First-principles data

hexagonal HfNbCGa (P6_3mc)
functional: MACE-MPA-0 (machine-learned potential)
mean atomic volume: 15.6 Å3/atom

tetragonal TaSiSb (P4/nmm)
functional: MACE-MPA-0 (machine-learned potential)
mean atomic volume: 18.3 Å3/atom

cubic perovskite KTaO3, +1% uniaxial strain along [110]
functional: DFT-LDA
mean atomic volume: 12.4 Å3/atom
expt.: unstrained KTaO3 (Pm-3m): volume = 12.69 Å³/atom (298 K, diffraction)

orthorhombic Hf3Ga5 intermetallic (Pmmm)
functional: DFT (PBEsol)
mean atomic volume: 17.2 Å3/atom

TaVPt6 (Cmmm)
functional: PET-OMat-S (machine-learned potential)
mean atomic volume: 15.4 Å3/atom

orthorhombic Au3In intermetallic (Pmmn), +0.75% biaxial strain in the (001) plane
functional: DFT (PBEsol)
mean atomic volume: 18.0 Å3/atom
expt.: unstrained Au3In (Pmmn): volume = 17.98 Å³/atom (diffraction)

orthorhombic ordered Hf3Te0.5Se1.5 (Amm2), +0.5% biaxial strain in the (001) plane
functional: rVV10
mean atomic volume: 23.2 Å3/atom

hexagonal SrAg4Zn intermetallic (P-6m2)
functional: PET-OMat-S (machine-learned potential)
mean atomic volume: 21.9 Å3/atom

cubic NaSrZnBi intermetallic (F-43m)
functional: HSEsol
mean atomic volume: 29.0 Å3/atom

MgScPt (Cmcm), -3% biaxial strain in the (001) plane
functional: rev-vdW-DF2
mean atomic volume: 18.2 Å3/atom

InAl3Sb4 (I-42m)
functional: DFT (PBEsol)
mean atomic volume: 30.5 Å3/atom

Lu2Ge2O7 (C2/m)
functional: hybrid DFT (HSE06)
mean atomic volume: 13.7 Å3/atom
expt.: Lu2Ge2O7 (P41212): volume = 12.57 Å³/atom (diffraction)